{"compound": "FePd2Ni4", "space_group": "C2/m", "method": "DFT (PBEsol)", "a-axis length [Å]": 8.503, "b [Å]": 2.592, "cell parameter along the c axis [Å]": 7.547, "crystallographic density Dx [g/cm3]": 10.08, "mean nearest-neighbour distance [Å]": 2.479, "lattice angle β of the conventional cell [°]": 94.31}
{"compound": "(10-10)-oriented PdNi surface", "space_group": "P-3m1", "system": "4.6-Å-thick slab", "method": "MEAM (force field)", "specific surface energy [J m⁻²]": 1.28}
{"compound": "ordered Cs0.5Rb0.5I", "space_group": "R-3m", "system": "neutral I vacancy defect, 28-atom host supercell", "method": "PBEsol0", "remark": "doubtful", "M_tot per cell [Bohr magnetons]": 1}
{"compound": "beta-Ge3N4", "space_group": "P63/m", "system": "C at the N position (site 2 of 2), C doping level: 12.5%", "method": "DFT-LDA", "a-axis length [Å]": 8.150, "cell parameter along the c axis [Å]": 3.047, "avg. dopant–NN distance (3 neighbors) [Å]": 1.908, "per-atom volume change ΔV/V0 [%]": 2.175}
{"compound": "Ge3Sn", "space_group": "P-4m2", "method": "r2SCAN meta-GGA", "electronic density of states near the Fermi level (within about 0.4 eV) [states/eV per atom]": 0.051}
{"compound": "Al4PAs2Sb", "space_group": "P3m1", "system": "(11-20) surface, 10.2 Å film", "method": "DFT (PBE)", "electron affinity (EA) [eV]": 3.91}
{"compound": "Na3Li3ZnGa2", "space_group": "Cm", "method": "r2SCAN+D3(BJ)", "electronic density of states near the Fermi level (within about 0.4 eV) [states/eV per atom]": 0.374}
{"compound": "α-SnSe", "system": "2D slab, 1 ML", "method": "rVV10", "IP [eV]": 4.53, "experimental value": "SnSe (orthorhombic (GeS-type, Pnma)): ionisation energy = 4.92 eV ((100) face, XPS secondary cut-off)"}
{"compound": "(010)-oriented NbVO5 surface", "space_group": "Cm", "system": "3.7-Å-thick slab", "method": "RPBE", "electron affinity (EA) [eV]": 4.37}
{"compound": "CuCl", "system": "(110) surface slab, thickness t ≈ 9 Å", "method": "DFT (PBEsol)", "electron affinity (EA) [eV]": 4.13}
{"compound": "InCu3O2", "space_group": "R-3m", "method": "DFT (PBE)", "a-axis length [Å]": 5.934, "cell parameter along the c axis [Å]": 9.818}
{"compound": "PdSe", "space_group": "P63/mmc", "method": "DFT (PBEsol)", "a-axis length [Å]": 3.821, "cell parameter along the c axis [Å]": 5.642, "crystallographic density Dx [g/cm3]": 8.632, "mean nearest-neighbour distance [Å]": 2.618, "minimum nearest-neighbour distance [Å]": 2.618, "experimental value": "PdSe (P42/m): density = 7.8 g/cm³"}